Computed values

| compound | space group | case | theory | remark | result | experimental value |
|---|---|---|---|---|---|---|
| HfWSiGe | Pmmm | - | PBE | - | theoretical density 11.59 g/cc; avg. NN distance rNN 2.662 Å; length of lattice vector a 3.430 Å; unit cell dimension b 4.073 Å; unit-cell parameter c 4.749 Å; ⟨d⟩ from the W site to its 12 NNs 2.907 Å | - |
| HfSn₃O₈ | C222 | - | HSE06 | - | computed bandgap energy 4.20 eV | - |
| In4PbSi | R3m | - | PBEsol | - | unit-cell parameter c 28.78 Å; theoretical density 7.214 g/cc; avg. NN distance rNN 2.921 Å | - |
| SrB₂SnO₆ | R3̄ | fixed CaB₂SnO₆ cell | PBE | - | computed Eg (direct) 4.632 eV | - |
| In₆TeS₅ | - | isolated sheet, uniaxially strained by -0.75% along a shortest lattice vector | PBE | doubtful | ionisation energy 6.32 eV | - |
| InCu7O4 | C2/m | - | PBEsol | - | shortest Cu–neighbor distance in the first coordination shell 1.814 Å; maximum first-shell Cu–neighbour separation r_max 1.843 Å | - |
| Cd₄S₂SeTe | P3m1 | P3m1-ordered, unlike-pair fraction 20% | PBEsol | - | length of lattice vector a 4.267 Å; unit-cell parameter c 14.00 Å; theoretical density 5.417 g/cc; avg. NN distance rNN 2.577 Å | - |
| Sr₂RhO₄ | I4/mmm | pressurized to 15 GPa | PBEsol | - | length of lattice vector a 3.764 Å; unit-cell parameter c 12.16 Å; theoretical density 6.598 g/cc; avg. NN distance rNN 2.037 Å; shortest Sr–neighbor distance in the first coordination shell 2.311 Å; maximum first-shell Sr–neighbour separation r_max 2.671 Å | Sr2RhO4 (K2MgF4 type, I4/mmm) at ambient pressure: a = 3.85, c = 12.9 Å |
| Ge₂Bi₂Te₅ | R3m | +2.25% biaxial strain parallel to (0001) | rev-vdW-DF2 | - | strain energy Es 6.287 meV per atom; avg. in-plane stress (+ = tension) 1.478 GPa | - |
| IrAg₃N | Pm3̄m | - | SevenNet-0 (machine-learned potential) | - | lowest Γ-point phonon frequency excluding acoustic modes (imaginary reported as negative) 50.38 cm-1 | - |
| Mo₆GaAs | Pm3̄ | +1% biaxial strain parallel to (001) | PBE | - | theoretical density 9.673 g/cc; avg. NN distance rNN 2.558 Å; shortest Mo–neighbor distance in the first coordination shell 2.463 Å; maximum first-shell Mo–neighbour separation r_max 3.060 Å; ε⊥ (normal to the (001) plane) -0.671 % | - |
| La₂NiSnO₆ | P2₁/c | FM spin arrangement | vdW-DF-C09 | - | maximum local spin moment 1.544 μB | - |
| cubic perovskite SrFeO₃ | Pm3̄m | ferromagnetic (001) sheets with alternating magnetization | PBEsol | - | magnetization M 0.00 μB/atom | SrFeO3 (Pm-3m): saturation moment per atom = 0.7 μB (in a saturating field, 4 K, pulsed-field magnetization along [111]) |
| CuZr | Pm-3m | -1.5% biaxial strain in the (111) plane | PBE | - | mean Fermi velocity ⟨vF⟩ 3.077 10⁵ m/s; spin polarisation near the Fermi level -9.12 %; maximum local spin moment 0.177 μB; strain energy Es 5.030 meV per atom; avg. in-plane stress (+ = tension) -2.773 GPa | - |
| ZnCd2WN4 | Pc | +1.5% biaxial strain in the (001) plane | r²SCAN | - | electron effective mass m* 0.74 mₑ | - |
| B20 FeSi | - | - | LAK | - | Poisson's ratio from the Hill-averaged bulk and shear moduli 0.218; vL (polycrystal) 8.559 km s⁻¹; polycrystalline transverse sound velocity 5.142 km s⁻¹; Debye temperature (elastic) 763.5 K | Debye temperature = 680 K (single crystal, from elastic constants, from measured low-temperature elastic constants) |
| BaAl₄ | I4/mmm | - | PBEsol | - | V/N 23.1 Å3/atom | - |
| SnGeBi4Te8 | - | sheet, +3% uniaxial strain in its plane, at right angles to a shortest lattice vector | HSE06@PBE | - | electron affinity χ 4.39 eV | - |
| MgLa6Zn | P4/mmm | - | PET-OMAD-S (machine-learned potential) | - | bulk elastic modulus 34 GPa | - |
| Li₂AgP | P6₃/mmc | pressurized to 1.5 GPa | MACE-MPA-0 (machine-learned potential) | - | V/N 15.4 Å3/atom | - |
| ZnInAlO₄ | Imma | [100], [001] shear strain component = +3.38% | r²SCAN | - | electron effective mass m* 0.28 mₑ | - |
| CuNiAl3 | P3m1 | - | PBE | - | theoretical density 4.690 g/cc; avg. NN distance rNN 2.446 Å; length of lattice vector a 4.104 Å; unit-cell parameter c 4.932 Å; ⟨d⟩ from the Cu site to its 11 NNs 2.603 Å | - |
| NbPBr | P-6m2 | - | PBE+D3(BJ) | - | formation energy from the elements -0.41 eV per atom | - |
| Ta₂S₅ | Cmmm | pressurized to 3 GPa | r²SCAN | - | V/N 23.6 Å3/atom | - |